First-principles data

IrNa₂O₃ [C2/m, #12]
functional: DFT-LDA
net spin moment: 0.1 μB per atom

ClKPTi [R3m, #160]
functional: GGA-PBE
net spin moment: 0.2 μB per atom

MoO₆TaV₂ [R3, #146]
functional: r2SCAN meta-GGA
remark: doubtful
net spin moment: 0.3 μB per atom

Li₂MnO₈V₃ [R3m, #160], relaxed from R3 at 2 GPa
functional: AM05+U
net spin moment: 0.6 μB per atom

SbVSe4 [P-6m2], +1% uniaxial strain along [11-20], other dimensions held
functional: PBE+D3(BJ)
net spin moment: 0.2 μB per atom

Ge₇Mn₈Ni₈Zr₆ [Fm3̄m, #225]
functional: GGA-PBE
net spin moment: 0.2 μB per atom

Al₂GaGeMn₂ [P4mm, #99], (001) in-plane biaxial strain of -0.8%
functional: DFT-LDA
net spin moment: 0.7 μB per atom

ilmenite-type MnO₃Sn, under an applied pressure of 5 GPa
functional: GGA-PBEsol
net spin moment: 0.0 μB per atom

FeLiNiPt [Pmmm, #47]
functional: GGA-PBE
net spin moment: 1.0 μB per atom

Fe₃Sn [Fm3̄m, #225]
functional: GGA-PBE
net spin moment: 1.6 μB per atom
experiment: Fe3Sn (P63/mmc): saturation moment per atom 1.7 μB (single crystal, 2 K, SQUID magnetometry)

Mn4Rh2C [Fd-3m]
functional: GGA-PBE
net spin moment: 1.7 μB per atom

AlFeLa₂O₆ [R3̄, #148]
functional: GGA-PBEsol
remark: doubtful
net spin moment: 0.1 μB per atom

CrF2 [P21/c], +2.25% uniaxial strain along [100], other dimensions held
functional: r2SCAN meta-GGA
net spin moment: 1.3 μB per atom

MnS₈Ta₄ [P6₃/mmc, #194]
functional: GGA-PBEsol
remark: not the ground state
net spin moment: 0.3 μB per atom

CoNiO₂ [R3̄m, #166]
functional: WC
net spin moment: 0.3 μB per atom

BaGd [Pm3̄m, #221], under biaxial strain of +2% in the (001) plane, other dimensions fixed
functional: DFT-LDA
net spin moment: 3.7 μB per atom